DFT (PBEsol) predicts that ZnCuY2 (#123) has a lowest ω_opt(Γ) (< 0 if imaginary) of 98.81 cm-1.
PET-OMAD-S (machine-learned potential) predicts that L12 InPt3 ((111) in-plane biaxial strain of +1.6%) has a strain energy of 7.371 meV/atom and a mean biaxial stress (tension positive) of 4.439 GPa.
r2SCAN meta-GGA gives TlHF2 (#166) an a-axis length of 4.281 Å, a lattice parameter c of 14.67 Å, a density ρ of 5.205 g/cm^3, a mean NN distance of 1.552 Å, a d_min(Tl–first shell) of 2.797 Å and a longest Tl–neighbour distance in the first coordination sphere of 2.797 Å.
HSE06 hybrid DFT gives Gd2Si2O7 (C2/m) (at 5 GPa) (remark: without LO-TO splitting) a top zone-centre optical mode of 1091 cm-1.
HSE06 hybrid DFT gives zircon-type ScVO4 (I41/amd) (at 2 GPa) (remark: without LO-TO splitting) a top zone-centre optical mode of 974 cm-1. As measured, ScVO4 (I41/amd) at ambient pressure has a highest zone-centre phonon of 914.2 cm⁻¹ (powder, Raman).
DSH gives SnPb4Te5 (#139) a computed energy band gap of 0.67 eV. Measurements on Pb0.8Sn0.2Te (alloy, Fm-3m) find a band gap of 0.21 eV (300 K, p-type, electrolyte contact, near-surface region, capacitance-voltage extrapolation).
optB88-vdW predicts that CsRbLi2S2 (P4mm) has a conduction-band effective mass of 0.33 m_0.
SevenNet-0 (machine-learned potential) predicts that TiY2LaO (#123) has a heat of formation of -1.02 eV/atom.